{"formula": "ordered Sn0.5Ge0.5", "sg": "F-43m, #216", "xc": "LDA", "volume [Å³ per atom]": 28.3}
{"formula": "InGa2N3", "sg": "I4/mmm, #139", "xc": "PBEsol", "volume [Å³ per atom]": 10.6}
{"formula": "MoRuN2", "sg": "R-3m, #166", "case": "under 8 GPa pressure", "xc": "LDA", "volume [Å³ per atom]": 9.4}
{"formula": "zinc-blende CuCl", "sg": "F-43m", "case": "+3% uniaxial strain along [110]", "expt.": "unstrained CuCl (F-43m): volume = 19.90 Å³/atom (diffraction)", "xc": "GFN1-xTB (tight binding)", "volume [Å³ per atom]": 21.0}
{"formula": "GaInZn4O7", "sg": "P63/mmc, #194", "case": "biaxially strained by +1.2% in the (0001) plane", "xc": "PBE", "volume [Å³ per atom]": 12.5}
{"formula": "SrBrI", "sg": "P3m1", "xc": "optB88-vdW", "volume [Å³ per atom]": 41.0}
{"formula": "Zr2CSn MAX phase", "sg": "P63/mmc", "xc": "PBE", "volume [Å³ per atom]": 18.2}
{"formula": "AlCoRuNb", "sg": "P4mm, #99", "case": "uniaxial strain ∥ [001]: -1%", "xc": "PBE", "volume [Å³ per atom]": 14.0}
{"formula": "Zn4GeSiO8", "sg": "P3m1, #156", "xc": "rigid-ion Morse (force field)", "volume [Å³ per atom]": 10.7}
{"formula": "Cd2Mg2S3Se", "sg": "Cmmm, #65", "case": "biaxially strained by +2% in the (010) plane", "xc": "PET-OMAD-S (machine-learned potential)", "volume [Å³ per atom]": 19.9}
{"formula": "GaCuSSe", "sg": "I212121, #24", "xc": "PBE", "volume [Å³ per atom]": 21.1}
{"formula": "fluorite-type SnO2", "expt.": "SnO2 (P42/mnm): volume = 11.91 Å³/atom (diffraction)", "xc": "PBE", "volume [Å³ per atom]": 11.3}